compound & symmetry & functional & result & expt. \\
\hline
monoclinic Sn$_3$GeSi$_3$ & Cm & GGA-PBEsol & V/N 26 Å³ per atom & - \\
rock-salt TiN & Fm-3m & GGA-PBE & lattice parameter a 4.247 angstrom; crystal density 5.366 g cm⁻³; average nearest-neighbor distance 2.123 angstrom; minimum first-shell distance around Ti 2.123 angstrom; maximum first-shell Ti–neighbour separation r$_{max}$ 2.123 angstrom & a = 4.235 Å (powder X-ray diffraction), density = 5.39 g/cm³ (cubic, 298 K, from lattice constants) \\